Simulation summary

When ordered Ge0.125Si0.875 (#38) is calculated with DFT-PBEsol, the atomic volume is 20.4 Å³ per atom.

When hexagonal ZnTe (#186) (+1.6% biaxial strain in the (0001) plane) is calculated with PET-OMat-S (machine-learned potential), the E_strain is 4.293 meV per atom and the mean biaxial stress (tension positive) is 1.437 GPa.

When LiErSe2 (R-3m) is calculated with MACE-MPA-0 (machine-learned potential), the atomic volume is 23.0 Å³ per atom.

We ran DFT-PBEsol on PbS2 (#140) (+0.5% biaxial strain in the (100) plane) and found that its atomic volume is 23.0 Å³ per atom.

When ordered CdSe0.4Te0.6 (#119) is calculated with RPBE, the heat of formation is -0.52 eV atom⁻¹.

We ran DFT-PBEsol on CuLaO2 (R-3m) (remark: without LO-TO splitting) and found that its maximum zone-center phonon frequency (no LO-TO splitting) is 397 cm^-1. Experiment gives CuLaO2 (3-layer polytype, R-3m) a highest zone-centre phonon of 652 cm⁻¹ (powder, Raman).

When SrPbSn2O6 (#121) (-1% uniaxial strain along [001]) is calculated with DFT-PBE, the atomic volume is 13.8 Å³ per atom.

When ordered PdSn0.5Si0.5 (#31) is calculated with PET-MAD-S 1.6 (machine-learned potential), the heat of formation is -0.49 eV atom⁻¹.

When TiReS4 (P-6m2) is calculated with PBE+D3(BJ), the atomic volume is 17.6 Å³ per atom.

We ran rev-vdW-DF2 on AlB2P3 (Cmcm) and found that its lattice parameter a is 3.381 Å, its b-axis lattice constant is 18.41 Å, its lattice constant c is 6.705 Å, its crystal density is 2.253 g cm⁻³ and its mean NN distance is 1.932 Å.

When Ni2CuSn (#187) is calculated with DFT-PBE, the calculated energy gap is 0.00 eV.

We ran DFT-PBEsol on GeBiSbTe4 (#119) and found that its heat of formation is -0.03 eV atom⁻¹.